DFT-HSE06 run on LaSb2O4I [P4/mmm] (remark: doubtful: it includes the strain energy of another functional's geometry) finished: ΔE_f = -1.9 eV atom⁻¹
DFT-HSE06 run on ZrGe [Fm-3m] (remark: doubtful: it includes the strain energy of another functional's geometry) finished: ΔE_f = -0.9 eV atom⁻¹
BEEF-vdW run on HfSn2S4Se2 [P-3m1] finished: electron effective mass m* = 0.48 m_0
r2SCAN+rVV10 run on BN [P-6m2], -4.5% uniaxial strain along [1-100] finished: mean atomic volume = 8 Å^3/atom [experiment: unstrained BN (F-43m): volume 5.91 Å³/atom (diffraction)]
M05 run on AlBN2 [Pmc21], at 6 GPa finished: calculated band-gap energy = 6.5 eV
PBEsol+DMFT run on Ta2PtPd [Cmmm] finished: largest paramagnetic-state d-shell local moment at long times = 0.017 μ_B, highest instantaneous on-site magnetic moment of the d electrons = 0.827 μ_B, ratio of the quasiparticle effective mass to the band mass = 1.008
BLYP run on marcasite-type OsSb2 (remark: doubtful: it includes the strain energy of another functional's geometry) finished: ΔE_f = 0.2 eV atom⁻¹ [experiment: formation enthalpy -22.2 kJ/mol (powder, high-temperature direct synthesis calorimetry)]
DFT-HSE06 run on KAgTe [P63/mmc] finished: calculated direct gap E_g,dir = 1.300 eV
DFT-PBEsol run on BaSrNBr [R3m] finished: mean long-wavelength refractive index = 2.364
rev-vdW-DF2 run on Zr3C2N [P-3m1] finished: near-Fermi-level density of states (DOS, window half-width ≈ 0.2 eV) = 0.180 states/eV per atom
RPA@PBEsol run on Nb3Rh [Fm-3m] (remark: doubtful: it includes the strain energy of another functional's geometry) finished: ΔE_f = -0.2 eV atom⁻¹
DFT-r2SCAN run on Y3InO [Pm-3m] (remark: without LO-TO splitting) finished: maximum zone-center phonon frequency (no LO-TO splitting) = 386 cm^-1
DFT-PBEsol run on YZn2SbO6 [R3] finished: ΔE_f = -2.0 eV atom⁻¹
DFT-PBEsol run on NiCu2Sn4 [C2/m], +2% uniaxial strain along [001] finished: lowest zone-center optical phonon frequency (negative if imaginary) = 72.43 cm^-1
DFT-r2SCAN run on Sr2PtAl [R3m], +1% uniaxial strain along [11-20] finished: cell parameter a = 4.327 angstrom, c lattice constant = 25.09 angstrom, ρ_calc = 4.828 g/cm^3, mean nearest-neighbour distance = 2.892 angstrom, minimum distance from Al to its nearest neighbors = 2.500 angstrom, longest Al bond length in the first coordination shell = 2.512 angstrom
DFT-PBEsol run on La3Y3MgIn2Al3 [Imm2] finished: ΔE_f = -0.4 eV atom⁻¹